Simulation summary

Experimentally, In0.5Ga0.5N (alloy, wurtzite, P63mc) has a band gap of 1.75 eV (film, 295 K, optical absorption). At the r²SCAN level, InGaN2 (P-4m2) shows a computed band gap of 0.6 eV.

According to PET-OMat-S+D3(BJ) (machine-learned potential), Al2PAs (R3m) has an elastic constant C44 of 37.59 GPa, a Poisson's ratio (Hill average) of 0.277, a Vickers hardness (empirical estimate) of 6.434 GPa, a longitudinal speed of sound in a polycrystal of 6.681 km/s, a transverse speed of sound in a polycrystal of 3.712 km/s and an elastic Debye temperature of 442.9 K.